First-principles data

crystal  space group  method  volume per atom [Å³ per atom]  expt.
Mo7Co6  R-3m  GAM  13  -
Ga$_{2}$Al$_{2}$B$_{3}$Sb$_{7}$  R3m, no. 160  MACE-MPA-0 (machine-learned potential)  25  -
ZrS  P4/nmm  DFT-PBEsol  17  volume = 19.88 Å³/atom (diffraction)
Gd$_{2}$CuO$_{4}$  I4/mmm, no. 139  SevenNet-l3i5 (machine-learned potential)  13  volume = 12.75 Å³/atom (diffraction)